| Compound | Symmetry | Case | Functional | Result | experiment |
|---|---|---|---|---|---|
| 2H-AgCoO₂ | P6₃/mmc | - | GGA-PBEsol | shear modulus (VRH average) 57.58 GPa; E_Hill 156.8 GPa; C11 308.9 GPa; C12 109.6 GPa; C13 120.6 GPa; C33 385.5 GPa | - |
| B1 NaCl | - | - | GGA-PBEsol | shear modulus (VRH average) 15.57 GPa; E_Hill 39.07 GPa; C11 56.67 GPa; C12 11.50 GPa; C44 12.09 GPa; ω_max(Γ) of the simulation cell 188.9 cm^-1 | shear modulus 14.5 GPa (rock salt, 300 K, Hill average of measured single-crystal elastic constants, Brillouin scattering), Young's modulus 40 GPa (polycrystal, hot forged), C11 48.7 GPa (single crystal, 298 K, adiabatic), C12 12.4 GPa (cubic, single crystal), C44 12.7 GPa (295 K) |
| InGaN2 | R3m | +3% uniaxial strain along [0001] | GGA-PBEsol | shear modulus (VRH average) 70.81 GPa; E_Hill 182.2 GPa; C11 254.8 GPa; C12 94.25 GPa; C13 69.57 GPa; C33 306.4 GPa | - |
| cubic PbF₂ | - | - | GGA-PBEsol | shear modulus (VRH average) 24.08 GPa; E_Hill 65.47 GPa; C11 113.2 GPa; C12 59.66 GPa; C44 22.44 GPa; Poisson's ratio (Voigt–Reuss–Hill average) 0.359 | shear modulus 22.43 GPa (fluorite, 298 K, Hill average of single-crystal elastic constants, resonance), Young's modulus 60.6 GPa (β), C11 88.8 GPa (fluorite, single crystal), C12 47.2 GPa (fluorite, single crystal), C44 24.54 GPa (cubic, single crystal, 300 K), Poisson's ratio 0.333 (fluorite, single crystal, 300 K, Hill average of single-crystal constants, ultrasonic pulse) |
| CdMgS₂ | R3m | - | GGA-PBEsol | shear modulus (VRH average) 17.38 GPa; E_Hill 47.57 GPa; C11 90.33 GPa; C12 49.13 GPa; C13 42.52 GPa | - |
| In₄SbAs₃ | P4̄3m | - | PET-OMAD-S (machine-learned potential) | shear modulus (VRH average) 24.69 GPa; E_Hill 63.87 GPa; ω_max(Γ) of the simulation cell 203.7 cm^-1; InAs–InSb mixing energy (F4̄3m endmembers as reference) 14.29 meV atom⁻¹; Poisson's ratio (Voigt–Reuss–Hill average) 0.293; Vickers hardness HV from an empirical formula 3.728 GPa | - |
| CsBr | Pm3̄m | on the lattice of CsCl | GGA-PBEsol | shear modulus (VRH average) 15.60 GPa; E_Hill 39.78 GPa; C11 45.95 GPa; C12 21.19 GPa; C44 18.21 GPa | CsBr (Pm-3m): C11 34.4 GPa (at 4.2 K, on a single crystal), C12 10.3 GPa (at 4.2 K, on a single crystal); unstrained CsBr (cubic, Pm-3m): shear modulus 8.8 GPa (polycrystal, 293 K), Young's modulus 23 GPa (293 K, polycrystal average from single-crystal data) |
| KO3Br | R3m | - | GGA-PBEsol | shear modulus (VRH average) 14.15 GPa; E_Hill 34.48 GPa; C11 47.85 GPa; C12 13.97 GPa; C13 12.50 GPa; C33 22.52 GPa | - |
| TaP | I4₁md | - | GGA-PBEsol | shear modulus (VRH average) 121.8 GPa; E_Hill 308.5 GPa; C11 370.4 GPa; C12 184.0 GPa; C13 146.8 GPa; C33 302.6 GPa | - |
| WMoC | I41md | - | PET-OMat-S (machine-learned potential) | shear modulus (VRH average) 158.1 GPa; E_Hill 396.2 GPa; C11 601.7 GPa; C12 108.2 GPa; C13 161.6 GPa; C33 376.4 GPa | - |
| B1 CaTe | - | - | GGA-PBEsol | shear modulus (VRH average) 25.64 GPa; E_Hill 63.58 GPa; C11 94.68 GPa; C12 13.76 GPa; C44 18.73 GPa; ω_max(Γ) of the simulation cell 172.1 cm^-1 | - |
| ScGaN2 | P3m1 | - | PET-OMAD-S (machine-learned potential) | shear modulus (VRH average) 59.69 GPa; E_Hill 158.7 GPa; C11 252.9 GPa; C12 114.3 GPa; C13 115.3 GPa; C33 205.6 GPa | - |
| A15 Mo₃Ge | Pm3̄n | - | GGA-PBEsol | shear modulus (VRH average) 129.3 GPa; E_Hill 332.5 GPa; C11 471.7 GPa; C12 152.3 GPa; C44 112.2 GPa; Poisson's ratio (Voigt–Reuss–Hill average) 0.286 | - |
| BeTe | F4̄3m | - | LDA | shear modulus (VRH average) 43.53 GPa; E_Hill 106.7 GPa; C11 107.2 GPa; C12 43.32 GPa; C44 53.56 GPa; Poisson's ratio (Voigt–Reuss–Hill average) 0.225 | BeTe (F-43m): C11 89 GPa (film, Raman frequencies of folded acoustic phonons) |
| CrB-type CaSi | Cmcm | - | PET-OMAD-S (machine-learned potential) | shear modulus (VRH average) 41.00 GPa; E_Hill 98.13 GPa; Poisson's ratio (Voigt–Reuss–Hill average) 0.197; polycrystalline longitudinal sound velocity 6.644 km s⁻¹; isotropic aggregate VS 4.083 km s⁻¹; Debye temperature from elastic constants 471.7 K | - |
| CaHg | R-3m | - | PET-OMAD-S (machine-learned potential) | shear modulus (VRH average) 22.11 GPa; E_Hill 55.79 GPa; C11 60.46 GPa; C12 28.28 GPa; C44 27.36 GPa; Poisson's ratio (Voigt–Reuss–Hill average) 0.262 | - |